Computed values

Formula & Symmetry & System & Method & Remark & Result & experimental value \\
\hline
HfS2 & Pca21 & - & DFT (PBEsol) & - & calculated minimum direct energy gap 1.366 eV & - \\
Ti₆NiAl intermetallic & No. 200 & +0.5% (001) biaxial strain & optPBE-vdW & - & volume per atom 16.0 Å³/atom & - \\
GeLiNaO₆Te & No. 146 & -1% (0001) biaxial strain & r2SCAN meta-GGA & doubtful & harmonic average of the effective mass of holes over crystal directions 5.405 m_e & - \\
cobalt palladium platinum germanide CoPdPt₆Ge₄ & No. 6 & - & SevenNet-0 (machine-learned potential) & doubtful: it relaxed to a cell whose proportions differ from the given one's by over 8% & polycrystalline shear modulus in the Voigt-Reuss-Hill approximation 19.19 GPa; VRH-averaged elastic modulus E 54.78 GPa; Voigt-Reuss-Hill Poisson ratio ν_VRH 0.427; polycrystalline longitudinal sound velocity 3.240 km/s; polycrystalline shear wave velocity 1.153 km/s; Debye temperature (elastic) 156.1 K & - \\
cadmium sulfide CdS & No. 160 & - & r2SCAN meta-GGA & - & elastic constant C33 93.50 GPa; elastic constant C44 14.74 GPa; Voigt-Reuss-Hill Poisson ratio ν_VRH 0.372; polycrystalline longitudinal sound velocity 4.193 km/s; polycrystalline shear wave velocity 1.895 km/s; Debye temperature (elastic) 216.4 K & CdS (P63mc): Poisson's ratio = 0.364 (isotropic average of measured elastic constants), transverse speed of sound = 1.8 km/s (300 K); CdS (wurtzite, P63mc): longitudinal speed of sound = 4.24 km/s, Debye temperature = 215 K (calorimetric, low-temperature limit) \\
TiIr2Al5 & I4/mmm & - & MACE-MPA-0 (machine-learned potential) & - & elastic constant C44 81.52 GPa; Voigt-Reuss-Hill Poisson ratio ν_VRH 0.250; polycrystalline longitudinal sound velocity 5.695 km/s; polycrystalline shear wave velocity 3.287 km/s; Debye temperature (elastic) 440.6 K & - \\
Mg₃S₂Sn₃Te₄ & No. 99 & - & DFT (PBEsol) & - & volume per atom 26.4 Å³/atom & - \\
Cd₃Se₃SnTe & No. 38 & - & r2SCAN+rVV10 & doubtful: it includes the strain energy of another functional's geometry & formation energy per atom -0.52 eV/atom & - \\
LaCrCl2F4 & I4/mmm & spins ferromagnetic & BLYP & - & total magnetic moment per atom 0.38 Bohr magnetons per atom & - \\
BrH₄Sb & No. 129 & - & rev-vdW-DF2 & - & harmonic average of the effective mass of holes over crystal directions 0.970 m_e & - \\
TiRuAl₃ intermetallic & No. 156 & - & DFT (PBEsol) & - & 589 nm reflectivity 50.34 %; RI at 589 nm 3.089; k (589 nm) 2.857; RI at 193 nm 1.414; k (193 nm) 2.452 & - \\
BaMg₂O₇Si₂ & No. 15 & +4.5% (001) biaxial strain & DFT (PBEsol) & without LO-TO splitting & highest phonon wavenumber at q = 0 (without LO–TO splitting) 1022 1/cm & - \\
MnZn2 & P4/mmm & - & PBEsol+SOC & not the ground state & D(E) averaged from about 0.2 eV below to about 0.2 eV above EF 0.770 states/eV per atom; maximum site-projected spin moment 2.784 μB; magnitude of the largest atomic orbital magnetic moment 0.013 μB & - \\
lead tin zinc telluride PbSn₂Zn₂Te₅ & No. 107 & - & PET-OMat-S (machine-learned potential) & without LO-TO splitting & highest phonon wavenumber at q = 0 (without LO–TO splitting) 150 1/cm & - \\
BHf₄N₃ & No. 221 & - & AM05 & - & B0 258 GPa & - \\
Ta₂Mo₅ intermetallic & No. 166 & -1% (10-10) biaxial strain & EAM (force field) & - & strain energy 4.060 meV per atom; avg. in-plane stress (+ = tension) -4.040 GPa & - \\
sodium iron aluminum hydride NaFeAlH₆ & No. 149 & - & r2SCAN meta-GGA & - & average electron effective mass 1.09 m_e & - \\
AuNiCo₆In₄ intermetallic & No. 156 & at the lattice parameters of AuAgCo₆In₄ & DFT (PBEsol) & - & D(E) averaged from about 0.4 eV below to about 0.4 eV above EF 1.203 states/eV per atom; spin polarization near EF -61.15 %; maximum site-projected spin moment 1.828 μB & - \\
Y₂AuAg₃ intermetallic & No. 99 & - & DFT (PBEsol) & - & volume per atom 20.4 Å³/atom & - \\
HfSTe & No. 10 & - & rMS-RPBEl & doubtful: it includes the strain energy of another functional's geometry & total energy with respect to the R-3m structure 10.96 meV per atom & - \\
C18H8N4O2 & C2/m & at 1 GPa & HSE06+D3(BJ) & - & calculated minimum direct energy gap 2.758 eV & - \\
C₂H₃InClN & No. 11 & pressure: 0.5 GPa & r2SCAN+D3(BJ) & - & mass per unit volume 2.680 g/cm^3; mean nearest-neighbour (NN) spacing 1.456 Å; avg. 1NN shell distance (In site) 2.482 Å & - \\
Pt₅Zn₃ intermetallic & No. 65 & ε = +2% along [001], all other strain components zero & TM & - & D(E) averaged from about 0.2 eV below to about 0.2 eV above EF 0.534 states/eV per atom & - \\
Sc₅Ag₄Sn intermetallic & No. 123 & - & r2SCAN meta-GGA & - & D(E) averaged from about 0.2 eV below to about 0.2 eV above EF 0.781 states/eV per atom & - \\